{"formula": "RuLiF6", "sg": "R-3", "xc": "DFT (PBE)", "largest atomic moment [μB]": 1.55, "magnetisation [T]": 0.00, "lead of parallel spins over the best other order [meV per magnetic atom]": -6}
{"formula": "Fe2BiSrO6", "sg": "R-3", "xc": "r2SCAN meta-GGA", "largest atomic moment [μB]": 3.73, "magnetisation [T]": 0.40, "lead of parallel spins over the best other order [meV per magnetic atom]": -104}
{"formula": "Ba3PdS5", "sg": "P63/mcm", "xc": "r2SCAN+rVV10", "largest atomic moment [μB]": 0.43, "magnetisation [T]": 0.05, "size of the spin polarisation at Fermi level [%]": 19, "lead of parallel spins over the best other order [meV per magnetic atom]": 3}
{"formula": "MnF2", "sg": "Fd-3m", "xc": "r2SCAN+U", "largest atomic moment [μB]": 4.08, "magnetisation [T]": 0.00, "lead of parallel spins over the best other order [meV per magnetic atom]": -30, "experimental value": "MnF2 (rutile, P42/mnm): ordered moment = 4.98 μB (for Mn, extrapolated to 0 K)"}
{"formula": "MnPtGe", "sg": "P63/mmc", "xc": "r2SCAN meta-GGA", "largest atomic moment [μB]": 4.13, "magnetisation [T]": 1.04, "size of the spin polarisation at Fermi level [%]": 1, "lead of parallel spins over the best other order [meV per magnetic atom]": 6, "experimental value": "MnPtGe (P-62c): saturation moment per atom = 1.1 μB (powder, 1.8 K, SQUID magnetometry)"}
{"formula": "Nb2Hg3Se4", "sg": "Imm2", "xc": "r2SCAN meta-GGA", "largest atomic moment [μB]": 0.34, "magnetisation [T]": 0.00, "size of the spin polarisation at Fermi level [%]": 7}
{"formula": "K2CoO3", "sg": "C2/m", "xc": "HSE06 hybrid DFT", "largest atomic moment [μB]": 2.94, "magnetisation [T]": 0.00, "lead of parallel spins over the best other order [meV per magnetic atom]": -317}
{"formula": "Fe2VB2", "sg": "Pmmn", "xc": "r2SCAN meta-GGA", "remark": "the magnetic order is undecided", "largest atomic moment [μB]": 2.84, "magnetisation [T]": 1.30, "size of the spin polarisation at Fermi level [%]": 28, "lead of parallel spins over the best other order [meV per magnetic atom]": 0.0}
{"formula": "Tl2Cu3O4", "sg": "I4/mmm", "xc": "r2SCAN meta-GGA", "remark": "the magnetic order is undecided", "largest atomic moment [μB]": 0.54, "magnetisation [T]": 0.07, "size of the spin polarisation at Fermi level [%]": 37, "lead of parallel spins over the best other order [meV per magnetic atom]": -3}
{"formula": "PdCoCs2F6", "sg": "R-3m", "xc": "r2SCAN+U", "largest atomic moment [μB]": 2.64, "magnetisation [T]": 0.14, "lead of parallel spins over the best other order [meV per magnetic atom]": -62}
{"formula": "NiPoF6", "sg": "R-3", "xc": "r2SCAN+U", "largest atomic moment [μB]": 1.75, "magnetisation [T]": 0.00, "lead of parallel spins over the best other order [meV per magnetic atom]": -2}
{"formula": "CoLi2Cl4", "sg": "Cmmm", "xc": "DFT (PBE)", "largest atomic moment [μB]": 2.51, "magnetisation [T]": 0.00, "lead of parallel spins over the best other order [meV per magnetic atom]": -3, "experimental value": "CoLi2Cl4 (low temperature orthorhombic, Cmmm): ordered moment = 2.19 μB (for Co, 3.5 K, neutron powder diffraction)"}
{"formula": "Fe2O5As", "sg": "Pnnm", "xc": "r2SCAN+U", "largest atomic moment [μB]": 3.87, "magnetisation [T]": 0.00, "lead of parallel spins over the best other order [meV per magnetic atom]": -74}
{"formula": "BiGdI6", "sg": "P-31c", "xc": "r2SCAN+rVV10", "largest atomic moment [μB]": 7.01, "magnetisation [T]": 0.24, "lead of parallel spins over the best other order [meV per magnetic atom]": 0.0}
{"formula": "Ba4CrO5", "sg": "P4/nmm", "xc": "r2SCAN+U", "largest atomic moment [μB]": 3.00, "magnetisation [T]": 0.00, "lead of parallel spins over the best other order [meV per magnetic atom]": -59}
{"formula": "CoO2", "sg": "Ima2", "xc": "r2SCAN+U", "largest atomic moment [μB]": 2.80, "magnetisation [T]": 0.00, "lead of parallel spins over the best other order [meV per magnetic atom]": -688}
{"formula": "FeTa2B2", "sg": "P4/mbm", "xc": "r2SCAN meta-GGA", "largest atomic moment [μB]": 2.19, "magnetisation [T]": 0.00, "size of the spin polarisation at Fermi level [%]": 0.0, "lead of parallel spins over the best other order [meV per magnetic atom]": -52}
{"formula": "Zr2YLa2Si4", "sg": "P2_1/c", "xc": "r2SCAN meta-GGA", "largest atomic moment [μB]": 0.24, "magnetisation [T]": 0.09, "size of the spin polarisation at Fermi level [%]": 1, "lead of parallel spins over the best other order [meV per magnetic atom]": 4}
{"formula": "TcFe2CoO6", "sg": "R3", "xc": "r2SCAN+U", "largest atomic moment [μB]": 3.88, "magnetisation [T]": 0.45, "lead of parallel spins over the best other order [meV per magnetic atom]": -204.8}
{"formula": "Al2La3Ge2", "sg": "Immm", "xc": "DFT (PBE)", "largest atomic moment [μB]": 0.15, "magnetisation [T]": 0.00, "size of the spin polarisation at Fermi level [%]": 0.0, "lead of parallel spins over the best other order [meV per magnetic atom]": -4}
{"formula": "ReAg2ICl5", "sg": "Imma", "xc": "r2SCAN+rVV10", "largest atomic moment [μB]": 1.69, "magnetisation [T]": 0.00, "lead of parallel spins over the best other order [meV per magnetic atom]": -4}
{"formula": "SnFeSr2O6", "sg": "I4/m", "xc": "r2SCAN+U", "largest atomic moment [μB]": 3.41, "magnetisation [T]": 0.38, "size of the spin polarisation at Fermi level [%]": 100, "lead of parallel spins over the best other order [meV per magnetic atom]": 17}
{"formula": "Fe4K13O17", "sg": "P-1", "xc": "r2SCAN+U", "remark": "the magnetic order is undecided", "largest atomic moment [μB]": 2.32, "magnetisation [T]": 0.21, "lead of parallel spins over the best other order [meV per magnetic atom]": 1}
{"formula": "MnI2·2H2O", "sg": "Imm2", "xc": "r2SCAN+rVV10", "largest atomic moment [μB]": 4.06, "magnetisation [T]": 0.00, "lead of parallel spins over the best other order [meV per magnetic atom]": -31}
{"formula": "Rh2PtNiO6", "sg": "R3", "xc": "r2SCAN+U", "remark": "the magnetic order is undecided", "largest atomic moment [μB]": 1.66, "magnetisation [T]": 0.00, "lead of parallel spins over the best other order [meV per magnetic atom]": -0.4}
{"formula": "BaFe2As2", "sg": "I4/mmm", "xc": "r2SCAN meta-GGA", "largest atomic moment [μB]": 2.91, "magnetisation [T]": 0.00, "size of the spin polarisation at Fermi level [%]": 0.0, "lead of parallel spins over the best other order [meV per magnetic atom]": -279, "experimental value": "ordered moment = 0.87 μB (for Fe)"}
{"formula": "MgNiRhIn", "sg": "F-43m", "xc": "r2SCAN meta-GGA", "largest atomic moment [μB]": 0.21, "magnetisation [T]": 0.05, "size of the spin polarisation at Fermi level [%]": 33, "lead of parallel spins over the best other order [meV per magnetic atom]": 1}
{"formula": "CoGdSi2", "sg": "Cmcm", "xc": "r2SCAN meta-GGA", "largest atomic moment [μB]": 7.08, "magnetisation [T]": 0.00, "size of the spin polarisation at Fermi level [%]": 0.0, "lead of parallel spins over the best other order [meV per magnetic atom]": -12}
{"formula": "Cs4Fe2O3S2", "sg": "P-3m1", "xc": "r2SCAN+rVV10", "largest atomic moment [μB]": 3.41, "magnetisation [T]": 0.00, "lead of parallel spins over the best other order [meV per magnetic atom]": -431}
{"formula": "SnMnF4", "sg": "I4_1md", "xc": "r2SCAN+U+rVV10", "largest atomic moment [μB]": 4.25, "magnetisation [T]": 0.00, "lead of parallel spins over the best other order [meV per magnetic atom]": -12.3}
{"formula": "MnRhPdIn", "sg": "I-4m2", "xc": "r2SCAN+rVV10", "largest atomic moment [μB]": 4.09, "magnetisation [T]": 0.00, "size of the spin polarisation at Fermi level [%]": 0.0, "lead of parallel spins over the best other order [meV per magnetic atom]": -49}
{"formula": "3R-CrAgO2", "xc": "r2SCAN+U+rVV10", "largest atomic moment [μB]": 2.42, "magnetisation [T]": 0.00, "lead of parallel spins over the best other order [meV per magnetic atom]": -6}